DFT results

HSE12 predicts that orthorhombic Mg₂HgS₃ (010) (space group Fdd2) (18.2 Å slab) has an electron affinity of 3.79 eV.
r2SCAN+D3(BJ)-ATM predicts that Ga-site Al (AlGa) (3-fold site) in tetragonal MoGa₃ (space group P4₂/mnm) (on 1 of 24 sublattice sites) has a calculated gap between filled and empty levels of 0.163 eV.
HSE gives a (100) slab of Hf₄Fe (ca. 12 Å thick) a magnetic moment of 0.14 μB/atom.
HSE06+D3(BJ) predicts that monoclinic TiPSe₄ (space group P2/m) has a density of states within about 0.4 eV of the Fermi level of 0.255 states/eV per atom.
r2SCAN+rVV10 predicts that zincblende ZnS has a volume of 19.4 Å³/atom. Experiment gives it a volume of 19.84 Å³/atom (diffraction).
PBEsol+D3(BJ) predicts that orthorhombic As₄Se₃O₄ (space group Amm2) has a density of states within about 0.4 eV of the Fermi level of 0.093 states/eV per atom.
r2SCAN+rVV10 predicts that tetragonal Mg₂La₃In (110) (space group P4/mmm) (11.0 Å slab) has a surface energy of 0.92 J/m2.
rVV10 predicts that trigonal LaTlI (space group P-3m1) has a calculated smallest direct gap of 0.727 eV.
DD-RSH-CAM predicts that a neutral Se vacancy defect (VSe) (site 4 of 5) in trigonal ZrSn₄Se₁₀ (space group P-3m1) (45 atoms per supercell) has a calculated widest gap near the Fermi level of 0.954 eV and a calculated gap between filled and empty levels of 0.954 eV.
EAM (force field) predicts that trigonal Pt₂AuAg₃ (space group P-3m1) (remark: without LO-TO splitting) has a highest zone-center phonon of 206 cm-1.
HSE gives orthorhombic TaNbC (space group Pmc2₁) a calculated band gap of 0.00 eV.
HSE06+D3 predicts that an isolated sheet of monoclinic Sn₂WMo₂S₁₀ (space group Cm) (1L) has an electron affinity of 5.23 eV.
r²SCAN gives RhAu2Zn3 (space group P4/mmm) a volume of 14.8 Å³/atom.
PET-OMAD-S (machine-learned potential) gives Ba3Sr3Sn2Te8 (space group Pm) a transverse speed of sound in a polycrystal of 1.772 km/s and an elastic Debye temperature of 175.3 K.
r²SCAN predicts that the (100) surface of KCdAs (space group P4/nmm) (6.8 Å film) has a calculated smallest direct gap of 0.590 eV.
HSE predicts that orthorhombic Pd₃Ag₄ (010) (space group Immm) (4.0 Å slab) has a work function of 4.42 eV.